Calculated properties

AgIn2 (space group I4/mmm), at 2 GPa by AM05 → density of states within about 0.2 eV of the Fermi level 0.412 states/eV per atom, mean Fermi velocity 11.71 10⁵ m/s
cubic Sc3BTl (space group #221) by MS2 → density of states within about 0.2 eV of the Fermi level 0.795 states/eV per atom
tetragonal Li2FeCoO4 (space group #119) by PBEsol → density of states within about 0.2 eV of the Fermi level 0.625 states/eV per atom, spin polarisation near the Fermi level -53.48 %, energy relative to the C2/m structure 25.47 meV/atom
orthorhombic IrNiSi2 (space group #31), (001)-plane biaxial strain: +1.5% by PBEsol → density of states within about 0.2 eV of the Fermi level 0.178 states/eV per atom, energy relative to the unstrained cell 6.216 meV/atom, mean in-plane stress, positive in tension 5.015 GPa
hexagonal Mn3Sn (space group #194), ↑↓↑↓ spin stacking of (0001) planes by AM05 → density of states within about 0.2 eV of the Fermi level 0.721 states/eV per atom, largest spin moment on one atom 1.847 μB, energy relative to the ferromagnetic start -37.75 meV per Mn atom; vs experiment: Mn3Sn (P63/mmc): ordered moment = 3 μB (for Mn, by neutron diffraction)
AlB2 (space group P6/mmm), -1.5% biaxial strain in the (0001) plane by PBE → density of states within about 0.2 eV of the Fermi level 0.124 states/eV per atom, energy relative to the unstrained cell 8.306 meV/atom, mean in-plane stress, positive in tension -10.25 GPa
trigonal Rh3Si2 (space group #164) by WC → density of states within about 0.2 eV of the Fermi level 0.243 states/eV per atom
monoclinic ordered Ba0.5Ca0.5Si2 (space group #10) by PBE → density of states within about 0.2 eV of the Fermi level 0.220 states/eV per atom
rhombohedral WNbCSi (space group #160), (0001)-plane biaxial strain: +3.6% by PBE → density of states within about 0.2 eV of the Fermi level 0.701 states/eV per atom, mean Fermi velocity 3.814 10⁵ m/s, energy relative to the unstrained cell 21.34 meV/atom, mean in-plane stress, positive in tension 7.327 GPa
CuPt-ordered GaAs0.5Sb0.5, (0001)-plane biaxial strain: -1.5% by r2SCAN+D3(BJ) → density of states within about 0.2 eV of the Fermi level 0.009 states/eV per atom
tetragonal YPdGaO4 (space group #107) by r²SCAN (remark: doubtful) → density of states within about 0.2 eV of the Fermi level 0.104 states/eV per atom
fluorite-type CoSi2 (space group Fm-3m), at 3 GPa by r²SCAN → density of states within about 0.2 eV of the Fermi level 0.315 states/eV per atom, mean Fermi velocity 7.993 10⁵ m/s